Computed values

cubic Ga4 N1 P3 (space group P-43m) / DFT (LDA) / G$_{H}$: 60.82 GPa / polycrystalline Young's modulus (Hill): 153.0 GPa / C11: 162.7 GPa / C12: 76.56 GPa / C44: 76.62 GPa / ν (Hill average): 0.258
orthorhombic Co3 Fe2 Pt3 (space group Pmmm) / EAM (force field) / G$_{H}$: 54.59 GPa / polycrystalline Young's modulus (Hill): 150.1 GPa
monoclinic ordered Cd$_{0.25}$Mg$_{0.75}$Te (space group Cm) / PET-OMat-S (machine-learned potential) / G$_{H}$: 12.32 GPa / polycrystalline Young's modulus (Hill): 33.04 GPa / ν (Hill average): 0.341 / polycrystalline longitudinal sound velocity: 3.516 km/s / shear sound speed (polycrystalline): 1.728 km/s / elastic-constant Debye temperature T$_{D}$: 176.6 K
2H-ZnS / DFT-PBE / G$_{H}$: 32.41 GPa / polycrystalline Young's modulus (Hill): 84.05 GPa / C11: 114.7 GPa / C12: 51.08 GPa / C13: 38.65 GPa; vs experiment: shear modulus 33.3 GPa (single crystal), Young's modulus 87.3 GPa (single crystal), C11 122 GPa (single crystal, ultrasonic), C12 60 GPa (wurtzite (2H), single crystal, 298 K), C13 50.9 GPa
layered hexagonal AlN / PET-OMat-S (machine-learned potential) / G$_{H}$: 119.3 GPa / polycrystalline Young's modulus (Hill): 298.3 GPa / E − E$_{WZ}$: 114.6 meV per atom / ν (Hill average): 0.251 / polycrystalline longitudinal sound velocity: 10.22 km/s / shear sound speed (polycrystalline): 5.897 km/s; vs experiment: AlN (P63mc): shear modulus 127 GPa (ceramic), Young's modulus 340 GPa, Poisson's ratio 0.25 (ceramic, hot-pressed), transverse speed of sound 6360 m/s, or 6.36 km/s; AlN (wurtzite, P63mc): longitudinal speed of sound 10127 m/s
beta-PbF$_{2}$ / DFT (LDA) / G$_{H}$: 25.33 GPa / polycrystalline Young's modulus (Hill): 69.34 GPa / C11: 123.7 GPa / C12: 70.02 GPa / C44: 24.39 GPa; vs experiment: shear modulus 22.97 GPa (fluorite, 300 K, Hill average of single-crystal elastic constants, ultrasonic pulse), Young's modulus 60.6 GPa (β), C11 88.8 GPa (fluorite, single crystal), C12 46 GPa (cubic), C44 24.54 GPa (cubic, single crystal, 300 K)
trigonal ordered InSe$_{0.25}$S$_{0.75}$ (space group P3m1) / PET-OMAD-S+D3(BJ) (machine-learned potential) / G$_{H}$: 18.31 GPa / polycrystalline Young's modulus (Hill): 47.40 GPa / C11: 76.78 GPa / C12: 30.51 GPa / C13: 19.63 GPa / C33: 58.28 GPa
monoclinic As2 Ga3 Sb1 (space group Pm), with the lattice vectors of Al$_{3}$As$_{2}$Sb / DFT-PBE (remark: doubtful) / G$_{H}$: 34.57 GPa / polycrystalline Young's modulus (Hill): 85.95 GPa / ν (Hill average): 0.243 / polycrystalline longitudinal sound velocity: 4.425 km/s / shear sound speed (polycrystalline): 2.577 km/s / elastic-constant Debye temperature T$_{D}$: 288.9 K
2H-InAs / GFN1-xTB (tight binding) / G$_{H}$: 14.79 GPa / polycrystalline Young's modulus (Hill): 40.59 GPa / C11: 73.54 GPa / C12: 44.27 GPa / C13: 37.72 GPa / C33: 90.87 GPa; vs experiment: InAs (F-43m): shear modulus 28 GPa, Young's modulus 76 GPa (polycrystal)
rhombohedral Bi2 S3 (space group R-3m) / SevenNet-l3i5+D3(BJ) (machine-learned potential) / G$_{H}$: 18.96 GPa / polycrystalline Young's modulus (Hill): 48.54 GPa / C11: 77.06 GPa / C12: 28.38 GPa / C13: 24.43 GPa / C33: 40.87 GPa; vs experiment: Bi2 S3 (Pnma): Young's modulus 41.5 GPa
IrCu2 (space group I4/mmm) / MACE-MPA-0 (machine-learned potential) / G$_{H}$: 52.32 GPa / polycrystalline Young's modulus (Hill): 142.6 GPa / C11: 262.5 GPa / C12: 123.5 GPa / C13: 152.1 GPa / C33: 190.1 GPa
ZrO2 (space group C2/m) / SevenNet-l3i5 (machine-learned potential) / G$_{H}$: 42.81 GPa / polycrystalline Young's modulus (Hill): 117.6 GPa; vs experiment: ZrO2 (baddeleyite, P21/c): shear modulus 97 GPa; ZrO2 (phase not stated): Young's modulus 200 GPa (structural ceramic)
hexagonal ordered Si$_{0.5}$Ge$_{0.5}$ (space group P6$_{3}$mc), initial space group P63mc / DFT-PBE / G$_{H}$: 54.13 GPa / polycrystalline Young's modulus (Hill): 130.9 GPa / C11: 155.1 GPa / C12: 42.39 GPa / C13: 25.37 GPa
hexagonal B1 Ga1 Sb1 Ti6 (space group P-6) / SevenNet-0 (machine-learned potential) / G$_{H}$: 42.36 GPa / polycrystalline Young's modulus (Hill): 115.1 GPa / C11: 189.7 GPa / C12: 102.9 GPa / C13: 117.7 GPa / C33: 164.1 GPa
TiTaO4 (space group Pmn21) / PET-OMat-S (machine-learned potential) / G$_{H}$: 83.67 GPa / polycrystalline Young's modulus (Hill): 217.8 GPa / ν (Hill average): 0.301 / polycrystalline longitudinal sound velocity: 6.458 km/s / shear sound speed (polycrystalline): 3.443 km/s / elastic-constant Debye temperature T$_{D}$: 507.6 K
cubic perovskite GeTiO$_{3}$ / SevenNet-0 (machine-learned potential) / G$_{H}$: 89.03 GPa / polycrystalline Young's modulus (Hill): 233.6 GPa / C11: 360.3 GPa / C12: 130.7 GPa / C44: 75.03 GPa / ν (Hill average): 0.312
CuScTe2 (space group R-3m) / DFT-PBE / G$_{H}$: 16.60 GPa / polycrystalline Young's modulus (Hill): 45.44 GPa / ν (Hill average): 0.369 / polycrystalline longitudinal sound velocity: 3.624 km/s / shear sound speed (polycrystalline): 1.651 km/s / elastic-constant Debye temperature T$_{D}$: 190.0 K
wurtzite MgTe / DFT-r2SCAN / G$_{H}$: 13.38 GPa / polycrystalline Young's modulus (Hill): 35.90 GPa / C11: 56.79 GPa / C12: 30.82 GPa / C13: 25.40 GPa
tetragonal ordered Ge$_{0.75}$Sn$_{0.25}$ (space group P-4m2) / GFN1-xTB (tight binding) / G$_{H}$: 27.33 GPa / polycrystalline Young's modulus (Hill): 72.42 GPa / C11: 107.3 GPa / C12: 44.70 GPa / C13: 55.76 GPa / C33: 93.86 GPa
orthorhombic ordered CdS$_{0.5}$Te$_{0.25}$Se$_{0.25}$ (space group Amm2) / Stillinger-Weber (force field) / G$_{H}$: 31.29 GPa / polycrystalline Young's modulus (Hill): 78.70 GPa / highest Γ-point phonon frequency of the simulation cell: 356.4 cm-1 / E − E(Pm order, 46% unlike pairs): 10.95 meV per atom / ν (Hill average): 0.257 / polycrystalline longitudinal sound velocity: 4.210 km/s
orthorhombic Co1 Fe3 Ni8 (space group Pmmm) / MACE-MPA-0 (machine-learned potential) / G$_{H}$: 101.7 GPa / polycrystalline Young's modulus (Hill): 262.0 GPa / ν (Hill average): 0.288 / polycrystalline longitudinal sound velocity: 6.300 km/s / shear sound speed (polycrystalline): 3.436 km/s / elastic-constant Debye temperature T$_{D}$: 510.2 K
tetragonal ordered Ga$_{0.75}$Al$_{0.25}$As (space group P-4m2) / PET-MAD-S 1.6 (machine-learned potential) / G$_{H}$: 40.28 GPa / polycrystalline Young's modulus (Hill): 100.1 GPa / ν (Hill average): 0.242 / empirical Vickers hardness estimate: 6.082 GPa / polycrystalline longitudinal sound velocity: 4.931 km/s / shear sound speed (polycrystalline): 2.877 km/s
hexagonal Cu1 Ga2 N4 Si1 (space group P-6m2) / MACE-MPA-0 (machine-learned potential) / G$_{H}$: 57.65 GPa / polycrystalline Young's modulus (Hill): 155.3 GPa / C11: 310.6 GPa / C12: 204.2 GPa / C13: 84.90 GPa / C33: 220.8 GPa
Ru5Co3Ni2 (space group Cmmm) / MACE-MPA-0 (machine-learned potential) / G$_{H}$: 133.0 GPa / polycrystalline Young's modulus (Hill): 341.0 GPa